{"formula": "BaAuSn", "sg": "P-6m2", "xc": "HSE06 hybrid DFT", "C13 [GPa]": 31.89, "C33 [GPa]": 33.47, "C44 [GPa]": 26.21, "Poisson's ratio (Hill)": 0.271, "vL (polycrystal) [km s⁻¹]": 2.920, "vt (polycrystal) [km s⁻¹]": 1.636}
{"formula": "ordered Mg0.5Zn0.5Ga3", "sg": "P4/mmm", "xc": "DFT (PBEsol)", "remark": "without LO-TO splitting", "maximum zone-center phonon frequency (no LO-TO splitting) [cm-1]": 234}
{"formula": "In3NPAs", "sg": "P3m1", "xc": "DFT-LDA", "remark": "doubtful: it includes the strain energy of another functional's geometry", "formation energy [eV atom⁻¹]": -0.01}
{"formula": "In2Al4N3As3", "sg": "P3m1", "xc": "r2SCAN+rVV10+SOC", "volume per atom [A^3/atom]": 17.6}
{"formula": "ordered Ge0.6Si0.4", "sg": "I4_1/amd", "xc": "HISS", "calculated direct band gap [eV]": 1.170}
{"formula": "Cs2OsO2F4", "sg": "C2/m", "case": "under uniaxial strain of -2.4% in the [001] direction", "xc": "HSE06 hybrid DFT", "calculated E_gap [eV]": 3.17}
{"formula": "ZrTiMo", "sg": "I4mm", "xc": "r2SCAN-L", "density of states within about 0.2 eV of the Fermi energy [states/eV per atom]": 1.500, "mean Fermi velocity ⟨vF⟩ [10⁵ m/s]": 2.471}
{"formula": "Ba2Rh4Ga2AsP", "sg": "Amm2", "xc": "DFT (PBEsol)", "vL (polycrystal) [km s⁻¹]": 4.162, "vt (polycrystal) [km s⁻¹]": 2.433, "Debye characteristic temperature from elastic data [K]": 295.2}
{"formula": "In", "sg": "I4/mmm", "case": "+2% uniaxial strain along [001]", "xc": "HISS", "density of states within about 0.2 eV of the Fermi energy [states/eV per atom]": 0.352, "mean Fermi velocity ⟨vF⟩ [10⁵ m/s]": 18.49}
{"formula": "Sr3CuAg2As3", "sg": "R32", "case": "at a pressure of 6 GPa", "xc": "DFT-LDA", "density of states within about 0.2 eV of the Fermi energy [states/eV per atom]": 0.201}
{"formula": "Sc2RuCo", "sg": "P4/mmm", "xc": "SevenNet-0 (machine-learned potential)", "bulk modulus B0 [GPa]": 151}
{"formula": "Ag2HgGeSSe3", "sg": "Cm", "xc": "r2SCAN meta-GGA", "lowest q = 0 optical phonon frequency ν_opt (minus sign if imaginary) [cm-1]": 17.88}
{"formula": "TiTe2", "sg": "Fd-3m", "xc": "r2SCAN meta-GGA", "mass per unit volume [g/cc]": 5.887, "average nearest-neighbor distance [Å]": 2.781, "a-axis lattice constant [Å]": 11.10, "Te-site bond length averaged over the 3 nearest neighbours [Å]": 2.781, "lab value": "TiTe2 (CdI2 type, P-3m1): density = 6.26 g/cm³ (X-ray diffraction)"}
{"formula": "B2Ga2Al3P7", "sg": "R3m", "xc": "DFT (PBEsol)", "volume per atom [A^3/atom]": 17.8}
{"formula": "CaPt2GaGe", "sg": "I4mm", "xc": "PET-OMat-S (machine-learned potential)", "formation energy [eV atom⁻¹]": -0.77}
{"formula": "AgZnAlS3", "sg": "Cm", "case": "constrained to the AgZnGaS3 lattice", "xc": "DFT (PBEsol)", "lowest q = 0 optical phonon frequency ν_opt (minus sign if imaginary) [cm-1]": 49.76}
{"formula": "ZnIn2SnP4", "sg": "I-42m", "xc": "MACE-MPA-0 (machine-learned potential)", "bulk modulus B0 [GPa]": 68}
{"formula": "LiVOsPb", "sg": "F-43m", "xc": "vdW-DF-cx", "remark": "without LO-TO splitting", "maximum zone-center phonon frequency (no LO-TO splitting) [cm-1]": 400}
{"formula": "ordered Cd0.8Hg0.2Te", "sg": "R3m", "xc": "HSE06 hybrid DFT", "calculated direct band gap [eV]": 0.984, "lab value": "Cd0.8Hg0.2Te (alloy, F-43m): band gap = 1.05 eV (300 K, optical transmission)"}
{"formula": "TiF", "sg": "R-3m", "case": "at a pressure of 6 GPa", "xc": "HSE06+D3(BJ)", "remark": "without LO-TO splitting", "maximum zone-center phonon frequency (no LO-TO splitting) [cm-1]": 596}
{"formula": "NaZn2AlS4", "sg": "I-42m", "xc": "HSE06 hybrid DFT", "calculated E_gap [eV]": 3.64}
{"formula": "Ca3BeN2O", "sg": "P4/mmm", "xc": "DFT (PBEsol)", "remark": "without LO-TO splitting", "maximum zone-center phonon frequency (no LO-TO splitting) [cm-1]": 1227}
{"formula": "TlCdPCl6", "sg": "P312", "xc": "DFT-LDA", "harmonic mean of the directional hole effective masses [m_e]": 1.171}
{"formula": "Ra2YSbO6", "sg": "Fm-3m", "xc": "BEEF-vdW", "bulk modulus B0 [GPa]": 124}